Computed values

Q: What does LDA (VWN) give for hexagonal close-packed nickel (sheared by +1.5% between the [1-100] and [11-20] axes)?
A: The DOS near E_F (about ±0.2 eV) is 1.980 states/eV per atom, the average Fermi velocity is 2.007 10⁵ m/s, the spin polarization ratio near the Fermi energy is -82.26 % and the largest on-site spin moment is 0.643 μB.
As measured, unstrained Ni (Fm-3m) has an ordered moment of 0.6 μB (for Ni, reduced to saturation at 0 K).

Q: What does TM give for A15 Ti3Pt (sheared by +1.5% between the [001] and [110] axes)?
A: The DOS near E_F (about ±0.2 eV) is 1.226 states/eV per atom, the energy difference ΔE with respect to the unstrained lattice is 0.532 meV/atom and the shear stress σ_s is 0.815 GPa.

Q: What does DFT-LDA give for monoclinic SnMoS4 in #8 (+4.5% (100) biaxial strain)?
A: The DOS near E_F (about ±0.2 eV) is 0.409 states/eV per atom, the energy difference ΔE with respect to the unstrained lattice is 32.00 meV/atom and the half-trace of the in-plane stress tensor (compression negative) is 5.328 GPa.

Q: What does SOGGA give for orthorhombic ordered Zr0.5Ti0.5Zn2 in #47?
A: The DOS near E_F (about ±0.2 eV) is 0.863 states/eV per atom.

Q: What does r2SCAN+SOC give for Au2SbTe in P-6m2?
A: The DOS near E_F (about ±0.2 eV) is 0.446 states/eV per atom.

Q: What does GGA-PBEsol give for orthorhombic IrPtSi2 in #26?
A: The DOS near E_F (about ±0.2 eV) is 0.143 states/eV per atom, the Voigt–Reuss–Hill shear modulus is 102.3 GPa, the VRH Young's modulus is 265.5 GPa, the Poisson's ratio ν_H in the Hill approximation is 0.297, the longitudinal acoustic velocity (polycrystalline average) is 5.282 km s⁻¹ and the transverse acoustic velocity v_T in polycrystalline form is 2.837 km s⁻¹.

Task: estimate the HSEsol result for trigonal La3As2Sb in #164.
Answer: DOS near E_F (about ±0.2 eV) 0.077 states/eV per atom, Voigt–Reuss–Hill shear modulus 41.81 GPa, VRH Young's modulus 104.2 GPa, single-crystal elastic constant C11 119.4 GPa, single-crystal elastic constant C12 35.02 GPa and single-crystal elastic constant C13 49.78 GPa

Task: estimate the rMS-RPBEl result for tetragonal Ca3Ru2Au in #123.
Answer: DOS near E_F (about ±0.2 eV) 0.578 states/eV per atom, spin polarization ratio near the Fermi energy 5.48 % and largest on-site spin moment 0.965 μB

Q: What does PBEsol+SOC give for NbVP in P-62m?
A: The DOS near E_F (about ±0.2 eV) is 0.519 states/eV per atom.

Task: estimate the r2SCAN+SOC result for tetragonal BaMg2Cu2 in #139 (ε_[001] = +0.75%, uniaxial).
Answer: DOS near E_F (about ±0.2 eV) 0.536 states/eV per atom, energy difference ΔE with respect to the unstrained lattice 0.119 meV/atom and σ (uniaxial, tension positive) 0.270 GPa

Task: estimate the MS-PBEl result for D1a WNi4 (ε_[110] = +1.2%, uniaxial).
Answer: DOS near E_F (about ±0.2 eV) 0.908 states/eV per atom

Q: What does GGA-PBEsol give for Zr4Al3 in P6/mmm?
A: The DOS near E_F (about ±0.2 eV) is 0.591 states/eV per atom.

Task: estimate the WC result for tetragonal LaTi2Ga2 in #139.
Answer: DOS near E_F (about ±0.2 eV) 1.077 states/eV per atom, spin polarization ratio near the Fermi energy 7.93 % and largest on-site spin moment 0.679 μB

Q: What does r²SCAN give for tetragonal NbTiZnIn in #99?
A: The DOS near E_F (about ±0.2 eV) is 0.580 states/eV per atom, the average Fermi velocity is 3.514 10⁵ m/s, the directionally averaged bare plasma frequency is 3.944 eV, the ab-plane unscreened plasma frequency is 4.640 eV, the ⟨ρλ⟩ (orientational average) is 15.78 10⁻¹⁶ Ω m² and the in-plane ρ_0 × λ (⊥ c) is 11.54 10⁻¹⁶ Ω m².

Q: What does r²SCAN give for tetragonal LaIrSiP in #129?
A: The DOS near E_F (about ±0.2 eV) is 0.329 states/eV per atom.

Q: What does GGA-PBEsol give for cubic MgYPt2 in #225?
A: The DOS near E_F (about ±0.2 eV) is 0.482 states/eV per atom, the average Fermi velocity is 7.608 10⁵ m/s, the Voigt–Reuss–Hill shear modulus is 23.20 GPa, the VRH Young's modulus is 65.43 GPa, the single-crystal elastic constant C11 is 137.3 GPa and the single-crystal elastic constant C12 is 113.2 GPa.

Q: What does HSE06+D3(BJ) give for trigonal TiTaSnSe6 in #156 (at the lattice parameters of HfTaSnSe6)?
A: The DOS near E_F (about ±0.2 eV) is 0.268 states/eV per atom.

Q: What does OFR2 give for tetragonal ScZrGa in #107 (at the lattice parameters of ScZrAl)?
A: The DOS near E_F (about ±0.2 eV) is 0.804 states/eV per atom and the average Fermi velocity is 3.077 10⁵ m/s.

Task: estimate the vdW-DF-cx result for Ti2Ge in I4/mcm.
Answer: DOS near E_F (about ±0.2 eV) 0.526 states/eV per atom

Task: estimate the r2SCAN-L result for CaAg3Ga2 in Cmmm (-2% biaxial strain in the (001) plane).
Answer: DOS near E_F (about ±0.2 eV) 0.330 states/eV per atom and half-trace of the in-plane stress tensor (compression negative) -3.005 GPa

Q: What does N12 give for trigonal Zn2In3 in #164?
A: The DOS near E_F (about ±0.2 eV) is 0.417 states/eV per atom.

Task: estimate the TM result for rhombohedral NiB4 in #166.
Answer: DOS near E_F (about ±0.2 eV) 0.162 states/eV per atom

Task: estimate the r²SCAN result for orthorhombic ZnSn5 in #65 (remark: doubtful: it relaxed to a cell whose proportions differ from the given one's by over 8%).
Answer: DOS near E_F (about ±0.2 eV) 0.473 states/eV per atom

Task: estimate the HSE result for cubic Rh2CuSn in #225 (at the lattice parameters of Rh2CuGe).
Answer: DOS near E_F (about ±0.2 eV) 0.228 states/eV per atom and average Fermi velocity 9.037 10⁵ m/s

Task: estimate the rSCAN result for ScTiRuFe in F-43m (on the lattice of ScZrRuFe) (remark: doubtful).
Answer: DOS near E_F (about ±0.2 eV) 1.061 states/eV per atom, average Fermi velocity 2.872 10⁵ m/s, spin polarization ratio near the Fermi energy -60.65 % and largest on-site spin moment 2.395 μB

Q: What does WC give for cubic LiPdGa2 in #225?
A: The DOS near E_F (about ±0.2 eV) is 0.243 states/eV per atom and the average Fermi velocity is 10.31 10⁵ m/s.

Task: estimate the LAK result for tetragonal ZrRuPdSi2 in #119.
Answer: DOS near E_F (about ±0.2 eV) 0.400 states/eV per atom

Task: estimate the WC result for AgPdZn2 in P4/mmm.
Answer: DOS near E_F (about ±0.2 eV) 0.333 states/eV per atom

Q: What does LDA+SOC give for tetragonal ScYPt2 in #123?
A: The DOS near E_F (about ±0.2 eV) is 0.645 states/eV per atom and the average Fermi velocity is 5.632 10⁵ m/s.

Q: What does HSE give for hexagonal IrAl6Si2 in #189?
A: The DOS near E_F (about ±0.2 eV) is 0.158 states/eV per atom.

Task: estimate the GGA-PBEsol result for Zr4CdGa in I422 (+1% uniaxial strain along [110]).
Answer: DOS near E_F (about ±0.2 eV) 0.955 states/eV per atom, energy difference ΔE with respect to the unstrained lattice 0.544 meV/atom and σ (uniaxial, tension positive) 1.095 GPa

Task: estimate the r2SCAN+SOC result for rhombohedral BaPdCuGa in #160 (+3% (0001) biaxial strain).
Answer: DOS near E_F (about ±0.2 eV) 0.552 states/eV per atom, average Fermi velocity 5.336 10⁵ m/s, energy difference ΔE with respect to the unstrained lattice 19.86 meV/atom and half-trace of the in-plane stress tensor (compression negative) 4.418 GPa